{"formula": "nickelskutterudite (NiAs3)", "xc": "r2SCAN+rVV10", "mass density [g/cm3]": 6.57, "E_compound − E_competing phases [meV per atom]": 20, "E_coh [eV/atom]": 3.73, "D(EF) [per eV per atom]": 0.59, "experiment": "density 6.43 g/cm³ (skutterudite)"}
{"formula": "Cs2PaF7", "sg": "C2/c", "xc": "r2SCAN", "volume [A^3/atom]": 18, "experiment": "volume 18.07 Å³/atom (100 K, diffraction)"}
{"formula": "CdIn2SiAs4", "sg": "I-42m", "xc": "r2SCAN, harmonic", "lowest zone-centre optical mode frequency calculated with r2SCAN (negative if imaginary) [cm⁻¹]": 52, "frequency of the top phonon branch at Γ at the r2SCAN level, ignoring LO-TO splitting [cm⁻¹]": 372, "lowest phonon frequency at cell-doubling wave vectors from r2SCAN (negative values denote imaginary modes) [cm⁻¹]": 44, "r²SCAN minimum phonon frequency (negative if imaginary, otherwise set to 0) [cm⁻¹]": 0, "maximum phonon frequency (r2SCAN) [cm⁻¹]": 389, "first moment of the normalized r2SCAN phonon density of states [cm⁻¹]": 170}
{"formula": "Ho2S3", "sg": "Pnma", "xc": "HSE06+D3", "volume [A^3/atom]": 20}
{"formula": "tetragonal ordered Hg0.4Cd0.4Zn0.2Se", "sg": "I-4m2", "xc": "G0W0 with the Wannier-Mott model (from r2SCAN)", "remark": "with the binding by the Wannier-Mott model", "calculated optical band gap (G0W0-BSE) [eV]": 0.71, "G0W0-BSE energy of the first direct exciton [eV]": 0.71}
{"formula": "Y3IrO", "sg": "Cmcm", "xc": "r2SCAN", "mass density [g/cm3]": 7.76, "E_compound − E_competing phases [meV per atom]": 82, "E_coh [eV/atom]": 6.15, "D(EF) [per eV per atom]": 0.59}
{"formula": "cubic Ga2Co3V3", "sg": "Pn-3m", "xc": "r2SCAN", "mass density [g/cm3]": 8.08, "E_compound − E_competing phases [meV per atom]": 51, "E_coh [eV/atom]": 4.49, "D(EF) [per eV per atom]": 0.52}
{"formula": "rhombohedral Al4Pt2Mn", "sg": "R-3m", "xc": "r2SCAN", "volume [A^3/atom]": 15}
{"formula": "monoclinic manganese(II) arsenate (Mn3(AsO4)2)", "sg": "P2_1/c", "xc": "r2SCAN+U", "remark": "the magnetic order is undecided", "largest local moment [μB]": 4.25, "saturation magnetization [T]": 0.34, "ferromagnetic stabilization energy relative to the lowest competing magnetic order [meV per magnetic atom]": -9}
{"formula": "wurtzite CdSe", "sg": "P63mc", "xc": "r2SCAN+rVV10", "mass density [g/cm3]": 5.59, "E_compound − E_competing phases [meV per atom]": -376, "E_coh [eV/atom]": 2.74, "experiment": "density 5.74 g/cm³ (300 K), cohesive energy 2.51 eV per atom (heats of formation)"}
{"formula": "Zn5Se4S", "sg": "R3m", "case": "light: 450, lifetime: 1, gap: G0W0, bands: semilocal", "xc": "a photovoltaic cell's simulation (drift-diffusion, with G0W0's gap and AMSET on r2SCAN's bands)", "monochromatic cell efficiency η at 450 nm [%]": 57.5, "Voc (450 nm laser) [V]": 2.23, "zero-bias spectral responsivity (SR) at a laser wavelength of 450 nm [mA/W]": 326, "J–V curve fill factor at a laser wavelength of 450 nm [%]": 79}
{"formula": "RhZn", "sg": "Pm-3m", "xc": "r2SCAN", "rigidity modulus [GPa]": 84, "modulus of elasticity in tension [GPa]": 220}
{"formula": "cubic Fe23Mg6", "sg": "Fm-3m", "xc": "r2SCAN", "volume [A^3/atom]": 14}
{"formula": "NaLuTi2O6", "sg": "Pmn21", "xc": "r2SCAN", "volume [A^3/atom]": 11}
{"formula": "monoclinic ordered Sr0.75Ca0.25SiO3", "sg": "C2", "xc": "the RPA on formation and cohesion (on r2SCAN's orbitals)", "energy of formation from the elements within the RPA [eV/atom]": -3.23, "RPA cohesive energy [eV/atom]": 5.90}
{"formula": "trigonal In2Bi2Te5", "sg": "P-3m1", "xc": "G0W0 from HSE06 with spin-orbit coupling", "signed inversion gap at the G0W0 level (negative when bands are inverted) [eV]": 0.51, "classification margin from one-shot GW [eV]": 0.51}
{"formula": "karrooite (magnesium dititanate)", "sg": "Cmcm", "xc": "r2SCAN", "mass density [g/cm3]": 3.66, "E_compound − E_competing phases [meV per atom]": -2, "E_coh [eV/atom]": 6.44, "experiment": "density 3.66 g/cm³"}
{"formula": "orthorhombic TlKSe3", "sg": "Cmc2_1", "xc": "r2SCAN", "magnetization M [μ_B/atom]": 0.0}
{"formula": "half-Heusler PdErSb", "xc": "HSE06", "remark": "4f levels left out", "calculated smallest direct gap [eV]": 1.32, "calculated fundamental gap including spin–orbit effects [eV]": 0.36, "experiment": "band gap 0.28 eV (polycrystal, Arrhenius slope of high-temperature resistivity)"}
{"formula": "orthorhombic AlNiNb", "sg": "Imma", "xc": "r2SCAN", "magnetization M [μ_B/atom]": 0.0}
{"formula": "low clinoenstatite magnesium metasilicate", "xc": "HSE06", "calculated smallest direct gap [eV]": 6.39, "experiment": "MgSiO3 (enstatite, Pbca): band gap 8.8 eV (300 K, normal-incidence specular reflectance)"}
{"formula": "tetragonal Pd2Ti3", "sg": "I4/mmm", "xc": "r2SCAN", "magnetization M [μ_B/atom]": 0.0}
{"formula": "Cs2NaTlF6", "sg": "Fm-3m", "case": "(111) surface", "xc": "r2SCAN", "surface formation energy [J/m^2]": 0.4}
{"formula": "orthorhombic CdNH2I", "sg": "Pmma", "xc": "r2SCAN+rVV10", "rigidity modulus [GPa]": 9, "modulus of elasticity in tension [GPa]": 24}
{"formula": "Mg2TaN3", "sg": "C2/c", "xc": "r2SCAN", "mass density [g/cm3]": 6.14, "E_coh [eV/atom]": 5.61}
{"formula": "rhombohedral CuRh2Ba", "sg": "R3m", "xc": "r2SCAN", "compression modulus [GPa]": 78}
{"formula": "Ta6W3Mo", "sg": "P21/m", "xc": "r2SCAN", "formation energy per atom [eV/atom]": -0.1}
{"formula": "monoclinic TiPb3O5", "sg": "P2_1", "xc": "r2SCAN+rVV10", "compression modulus [GPa]": 31}
{"formula": "monoclinic TeBrCl", "sg": "P2_1/c", "xc": "r2SCAN+rVV10", "magnetization M [μ_B/atom]": 0.0}
{"formula": "tetragonal SnCa2Ge2", "sg": "P4/mbm", "xc": "r2SCAN+rVV10", "formation energy per atom [eV/atom]": -0.6}
{"formula": "monoclinic ordered Ba1.5Ca0.5NF", "sg": "Cm", "xc": "r2SCAN", "mass density [g/cm3]": 5.18, "E_compound − E_competing phases [meV per atom]": 36, "E_coh [eV/atom]": 4.45}
{"formula": "tetragonal Zn4CuRh3", "sg": "I4/mmm", "xc": "r2SCAN", "mass density [g/cm3]": 10.05, "E_compound − E_competing phases [meV per atom]": -2, "E_coh [eV/atom]": 3.68, "D(EF) [per eV per atom]": 0.25}